First-principles data

| compound | space group | system | functional | remark | result | measured |
|---|---|---|---|---|---|---|
| Ag6ZnGa | P4/mmm | - | HISS | - | atomic volume 17.1 Å³ per atom | - |
| B2 NiMn | Pm-3m | +1% biaxial strain in the (001) plane | LDA | - | calculated VBM–CBM gap 0.00 eV | unstrained NiMn (L1_0, P4/mmm): band gap 0 eV (a metal, no gap) |
| BaSrCa2P2O | I4mm | - | TASK | - | calculated VBM–CBM gap 1.89 eV | - |
| CdMnS2 | Cm | +0.5% biaxial strain in the (100) plane | HSE06 | - | net magnetization 0.00 Bohr magnetons per atom | - |
| PdNi5Te6Se2 | R3m | - | PBEsol+DMFT | - | largest long-lived d-shell local moment in the paramagnetic state 0.121 μB; max. instantaneous d moment 1.039 μB; effective mass enhancement 1.241 | - |
| ErCu2As2 | P-3m1 | - | HSE06 | - | calculated VBM–CBM gap 0.00 eV | - |
| MnZn₁₂ | No. 204 | on the lattice of MnAl12 | LDA | - | calculated VBM–CBM gap 0.00 eV | - |
| AgAl₂S₄ | No. 111 | - | MACE-MPA-0 (machine-learned potential) | - | Voigt–Reuss–Hill shear modulus 15.07 GPa; Young's modulus E in the Hill approximation 39.81 GPa; c11 48.54 GPa; c12 36.62 GPa; c13 27.44 GPa; c33 53.50 GPa | - |
| CSe₂ | No. 136 | +0.75% shear strain between [110] and [001] | r²SCAN+D3(BJ) | doubtful | CBM effective mass 1.13 m_e | - |
| Sn₅C₄O | No. 71 | - | r²SCAN | - | N(E) within ~0.2 eV of EF 0.130 states/eV per atom; Voigt–Reuss–Hill shear modulus 93.54 GPa; Young's modulus E in the Hill approximation 231.6 GPa; νH 0.238; longitudinal wave velocity of the polycrystalline aggregate 5.876 km s⁻¹; transverse acoustic velocity vT in polycrystalline form 3.446 km s⁻¹ | - |
| CsKZn₂P₂ | No. 164 | - | PBEsol | - | atomic volume 25.6 Å³ per atom | - |
| SnGeSi₁₀ | No. 156 | - | SevenNet-0 (machine-learned potential) | - | bulk modulus B0 76 GPa | - |
| Eu₂H₃Cl | No. 164 | +0.8% biaxial strain in the (0001) plane | HISS | - | maximum site-projected spin moment 6.820 μB; strain-induced change in total energy 0.724 meV per atom; average of the two in-plane principal stresses (tension taken as positive) 0.860 GPa | - |
| Ga₃AlN₂As₂ | No. 6 | - | HSE06 | - | N(E) within ~0.2 eV of EF 0.009 states/eV per atom | - |
| C₁₈H₄Cl₄N₄S₄ | No. 2 | - | HSE06+D3(BJ) | - | calculated minimum direct band gap 1.994 eV | - |
| Ni4Ag5Cu | P4/mmm | - | r²SCAN | - | atomic volume 13.9 Å³ per atom | - |
| Ba₆ZrO₈ | No. 225 | +6.75% shear strain between [110] and [001] | B3PW91 | - | calculated minimum direct band gap 4.312 eV | - |
| CsSrBi | No. 129 | at 1 GPa | HSE06 | - | CBM effective mass 0.18 m_e | - |
| Cs2K3AuO2Te | P-4m2 | - | SevenNet-0 (machine-learned potential) | - | atomic volume 34.9 Å³ per atom | - |
| MoZrN₂ | No. 187 | - | MACE-MPA-0 (machine-learned potential) | doubtful: it relaxed to a cell whose proportions differ from the given one's by over 8% | lowest q = 0 optical phonon frequency ν_opt (minus sign if imaginary) -87.65 cm^-1 | - |
| Pb₂ZnSnTe₄ | No. 123 | - | SOGGA | - | E_f -0.21 eV per atom | - |
| C₃H₅N₉ | No. 2 | at 3 GPa | PET-MAD-S 1.6+D3(BJ) (machine-learned potential) | - | atomic volume 8.4 Å³ per atom | C3H5N9 (P-1) at ambient pressure: volume 9.92 Å³/atom (150 K, diffraction) |
| C15 TaV₂ | No. 227 | - | WC | - | N(E) within ~0.2 eV of EF 1.500 states/eV per atom | - |
| GeSe₂ | No. 122 | +2.4% biaxial strain in the (001) plane, other dimensions held | HSE06 | - | calculated minimum direct band gap 2.803 eV; hole conductivity effective mass (directional harmonic mean) 0.560 m_e; strain-induced change in total energy 3.276 meV per atom; average of the two in-plane principal stresses (tension taken as positive) 0.723 GPa | unstrained GeSe2 (P21/c): band gap 2.74 eV (at an unstated temperature) |